Calculated properties

Q: What does PBEsol give for an AlCu2Ni(100) slab (space group I4/mmm) (7.0 Å thick layer)?
A: The density of states within about 0.2 eV of the Fermi level is 0.445 states/eV per atom.

Q: What does r2SCAN give for a CoIr6Ru5(001) slab (space group Immm) (17.0 Å thick layer)?
A: The mean distance to the nearest neighbour is 2.621 Å, the distance between the film's outermost nuclei is 15.14 Å and the shortest distance between two atoms is 2.559 Å.

Q: What does r2SCAN give for a Mg atom occupying a Ca lattice site (Mg_Ca) in calcium orthostannate (space group Pbam) (1 of 8 replaced)?
A: The substitution energy is 1.35 eV.

Task: estimate the LDA result for Ge substituting for Al in TaAl (space group I41/amd) (1 in 18).
Answer: density of states within about 0.4 eV of the Fermi level 0.601 states/eV per atom

Task: estimate the PBEsol result for a Te atom occupying a Se lattice site (Te_Se) (4-fold site) in GaCo4Se8 (space group I-4m2) (1 of 16 replaced).
Answer: substitution energy 0.52 eV

Task: estimate the HSE06 result for a Ti4SbN2S(11-20) slab (space group P-6m2) (6.4 Å thick layer).
Answer: work function 3.80 eV

Q: What does PBEsol+DMFT give for Pb substituting for Ge in Fe3Ge (space group Pm-3m) (1 in 8)?
A: The largest lasting moment of a d shell in the paramagnet is 1.833 μB and the largest instantaneous moment of a d shell is 2.351 μB.

Task: estimate the PBEsol result for In4GaP4As (space group I-4m2).
Answer: transverse speed of sound in a polycrystal 2.622 km/s and elastic Debye temperature 298.5 K

Task: estimate the r2SCAN+D3(BJ) result for C substituting for As in In3AlN3As (space group Pm) (1 in 4).
Answer: substitution energy 0.54 eV

Task: estimate the PBEsol result for ordered Sc0.5In0.125Al0.375N (space group R3m).
Answer: formation energy -1.44 eV per atom

Task: estimate the HSE06 result for the (11-20) surface of La2ZnVO6 (space group R-3) (11.1 Å film).
Answer: mean distance to the nearest neighbour 1.991 Å, distance between the film's outermost nuclei 10.36 Å and shortest distance between two atoms 1.761 Å

Task: estimate the PBEsol+D3 result for Sn2Zn2AgCu3S8 (space group P1) (remark: doubtful: it includes the strain energy of another functional's geometry).
Answer: formation energy -0.44 eV per atom

Task: estimate the HSE03 result for neutral antisite Zr on the Ba sublattice (Zr_Ba) in RuZrBa2O6 (space group Fm-3m) (calculated in a cell of 30 atoms).
Answer: net spin moment of the cell 4 μB and largest spin moment on one atom 1.222 μB

Task: estimate the DD-r2SCANH result for a Hg atom occupying a Cd lattice site (Hg_Cd) (next to 3 S and 1 Se) in Cd6S4SeTe (space group R3) (1 of 12 replaced).
Answer: calculated widest gap near the Fermi level 1.924 eV and calculated gap between filled and empty levels 1.924 eV

Q: What does WC give for double perovskite WCoBa2O6?
A: The density of states within about 0.4 eV of the Fermi level is 0.329 states/eV per atom, the spin polarisation near the Fermi level is -93.89 % and the largest spin moment on one atom is 2.558 μB.
In experiments on WCoBa2O6 (Fm-3m), the ordered moment is 2 μB (cubic double perovskite, rock-salt ordered, powder, for Co, 2 K, neutron diffraction).

Q: What does TASK give for an ordered In0.6Ga0.4P(010) slab (space group Imm2) (10.1 Å thick layer)?
A: The electron affinity is 3.23 eV.

Q: What does PBE0 give for a neutral O vacancy (V_O) (next to 2 Sn and 1 Zn) in ZnSn2O3 (space group Pmn21) (calculated in a cell of 24 atoms)?
A: The calculated widest gap near the Fermi level is 2.013 eV and the calculated gap between filled and empty levels is 2.013 eV.

Task: estimate the PET-MAD-S 1.6 (machine-learned potential) result for InAlBSb3 (space group Imm2).
Answer: volume 26.9 Å³ per atom

Task: estimate the r2SCAN result for a neutral Sn vacancy (V_Sn) (next to 3 Ge and 1 Sn) in Sn2Ge5 (space group P-1) (calculated in a cell of 28 atoms).
Answer: mean outward shift of the defect site's first shell of neighbours -0.555 Å and largest shift of a host atom 1.353 Å

Task: estimate the HSE06 result for an Au2MnMg(110) slab (space group P4/mmm) (9.1 Å thick layer).
Answer: work function 4.17 eV

Q: What does r2SCAN give for a neutral Ge vacancy (V_Ge) in PdPtMgGe (space group F-43m) (relative to the pure elements, supercell of 32 atoms) (remark: doubtful)?
A: The formation energy is 0.96 eV.

Task: estimate the r2SCAN result for a neutral In vacancy (V_In) (next to 1 Bi and 5 Te) in BiIn4Te3 (space group I4/mmm) (calculated in a cell of 32 atoms).
Answer: mean outward shift of the defect site's first shell of neighbours 0.042 Å and largest shift of a host atom 0.209 Å

Q: What does r2SCAN give for a neutral In-on-Sn antisite in Y2In5Sn (space group Pbam) (32-atom cell, from the pure elements)?
A: The formation energy is -0.09 eV.

Q: What does GAM give for an Al atom occupying a Ta lattice site (Al_Ta) in tantalum disulfide (space group R-3m) (1 of 8 replaced) (remark: doubtful: it includes the strain energy of another functional's geometry)?
A: The substitution energy is 0.83 eV.

Q: What does r2SCAN give for a neutral Mg-on-Pd antisite in Mg3Pd (space group P63cm) (24-atom cell, Pd-rich)?
A: The formation energy is 2.88 eV.

Task: estimate the r2SCAN result for a neutral Si vacancy (V_Si) in Ni2BeSi (space group P4/mmm) (calculated in a cell of 32 atoms).
Answer: density of states within about 0.4 eV of the Fermi level 0.477 states/eV per atom

Q: What does HSE12s give for a Ga atom occupying a Pb lattice site (Ga_Pb) in PbNa2I4 (space group Cmmm) (1 of 4 replaced)?
A: The calculated widest gap near the Fermi level is 1.639 eV, the calculated gap between filled and empty levels is 0.610 eV, the net spin moment of the cell is 1 μB and the largest spin moment on one atom is 0.366 μB.

Task: estimate the r2SCAN result for a Hg2SnCs2Te4(010) slab (space group C2/m) (9.4 Å thick layer).
Answer: electron affinity 2.98 eV

Q: What does PET-OMat-S (machine-learned potential) give for a Ga4IrFeY2(010) slab (space group Amm2) (8.4 Å thick layer) (remark: not the ground state)?
A: The surface energy is 1.32 J/m².

Task: estimate the r2SCAN result for a neutral Pd vacancy (V_Pd) (3-fold site) in Pd4Sr3Sb4 (space group Immm) (calculated in a cell of 33 atoms).
Answer: mean outward shift of the defect site's first shell of neighbours -0.087 Å and largest shift of a host atom 0.113 Å

Task: estimate the PBEsol result for neutral antisite Al on the Pd sublattice (Al_Pd) (next to 1 Al, 6 Pd and 7 Sc) in AlPd3Sc2 (space group P-3m1) (relative to the pure elements, supercell of 48 atoms).
Answer: formation energy 0.89 eV

Q: What does HSE06 give for Al2ScB3N6 (space group Cm)?
A: The calculated widest gap near the Fermi level is 4.314 eV and the calculated gap between filled and empty levels is 4.314 eV.